Calculated properties

Within GGA-PBEsol, K₅NaSe₃ in P6̄2m (remark: doubtful) is found to have a reciprocal of the direction-averaged inverse hole effective mass of 1.175 m0.

Within HSE06+D3(BJ), MgZnSi2O6 in C2/c (+2.25% shear strain between [100] and [010]) (remark: doubtful: the cell may not be fully relaxed) is found to have a calculated bandgap energy of 6.0 eV.

TiW in Pmmn was studied in GGA-PBE (remark: doubtful: it includes the strain energy of another functional's geometry), where its E_form equals 0.2 eV/atom.

Na6Cl5I in Cmmm (+1.5% biaxial strain in the (001) plane) was studied in GGA-PBEsol, where its first-shell I bond distance (max.) equals 3.104 Å and its lattice strain Δd/d0 of the (001) planes equals -0.606 %.

Mo₆PtAl in P4̄m2 (ε_[100] = +3%, uniaxial) was studied in EAM (force field), where its mean atomic volume equals 16 Å³ per atom.

HfTiB₂ in R3̄m was studied in PET-OMAD-S (machine-learned potential), where its VRH shear modulus G equals 78.01 GPa, its Young's modulus E in the Hill approximation equals 199.8 GPa, its c11 equals 251.1 GPa, its c12 equals 69.82 GPa, its c13 equals 130.3 GPa and its c33 equals 201.5 GPa.

Within GGA-PBEsol, CsNaPb₂Br₆ in P4/mmm (in the unit cell of CsNaPb₂I₆) is found to have a reciprocal of the direction-averaged inverse hole effective mass of 0.245 m0.

Sn₂TaGeO₈ in Pmm2 was studied in GGA-PBE (remark: doubtful: it includes the strain energy of another functional's geometry), where its E_form equals -1.6 eV/atom.

Within r²SCAN, cubic LaAlO₃ in Pm3̄m (biaxially strained by +2% in the (111) plane) is found to have a mean atomic volume of 11 Å³ per atom. Experimentally, unstrained LaAlO3 (Pm-3m) has a volume of 11.08 Å³/atom (diffraction).

Within GGA-PBEsol, Al₅As₄Sb in I4̄m2 (biaxially strained by -0.5% in the (001) plane) is found to have a lattice strain Δd/d0 of the (001) planes of 0.511 %.

Mo4Se3Te5 in P3m1 was studied in HSE06@PBE, where its calculated Eg (direct) equals 1.270 eV.

Within HSE03, Na₂CrFeF₆ in C2/m is found to have a magnetic moment per atom of 0.8 μ_B/atom.

Within PET-MAD-S 1.6 (machine-learned potential), Hf₂Zr₃N₅ in R3̄m is found to have a lowest zone-center optical phonon frequency (negative if imaginary) of 86.63 cm-1.

Within MACE-MPA-0 (machine-learned potential), Ga₄SnO₈ in C2/m (biaxially strained by +3% in the (100) plane) is found to have a mean atomic volume of 12 Å³ per atom.

Within SevenNet-l3i5 (machine-learned potential), hcp Zn in P6₃/mmc (biaxially strained by +2.25% in the (112̄0) plane) (remark: without LO-TO splitting) is found to have an ω_max(Γ) of 120 cm-1. Experimentally, unstrained Zn (hcp, P63/mmc) has a highest zone-centre phonon of 4.57 THz, or 152 cm⁻¹ (80 K, Γ3+ mode).

Within WC, Zr₂InN₂ in I4/mmm (pressure: 2 GPa) is found to have a density of states within about 0.2 eV of the Fermi energy of 0.509 states/eV per atom.

Within r²SCAN, Ga3AlN4 in P3m1 (+1% biaxial strain in the (0001) plane) is found to have a mean atomic volume of 11 Å³ per atom.

Within GGA-PBEsol, CdZn₄S₃Se₂ in R3m is found to have a mean atomic volume of 22 Å³ per atom.

Within HSEsol, a two-dimensional structure of AlTaSe₂Te₂ is found to have a calculated bandgap energy of 0.0 eV.

Within r²SCAN, BaCa₂Ti₃O₉ in Cmmm is found to have a me* of 0.61 m0.

hexagonal ZnSe (biaxially strained by +3% in the (0001) plane) was studied in PET-MAD-S 1.6 (machine-learned potential) (remark: without LO-TO splitting), where its ω_max(Γ) equals 207 cm-1. Experimentally, unstrained ZnSe (zinc blende, F-43m) has a highest zone-centre phonon of 205 cm⁻¹ (powder, 300 K, Raman scattering).

Within PET-OMat-S (machine-learned potential), Mg₃ZnO₄ in Pm3̄m (biaxially strained by -1% in the (001) plane) is found to have a lowest zone-center optical phonon frequency (negative if imaginary) of 174.2 cm-1.

MoZrN₂ in P6̄m2 was studied in MACE-MPA-0 (machine-learned potential) (remark: doubtful: it relaxed to a cell whose proportions differ from the given one's by over 8%), where its c44 equals 116.2 GPa, its Poisson's ratio νH in the Hill approximation equals 0.324, its polycrystalline longitudinal sound velocity equals 6.526 km s⁻¹, its aggregate shear-wave velocity VS equals 3.332 km s⁻¹ and its elastic-constant Debye temperature TD equals 497.2 K.

A sheet of MoS2 (+1% uniaxial strain along a shortest lattice vector, other dimensions held) was studied in Stillinger-Weber (force field) (remark: without LO-TO splitting), where its ω_max(Γ) equals 506 cm-1.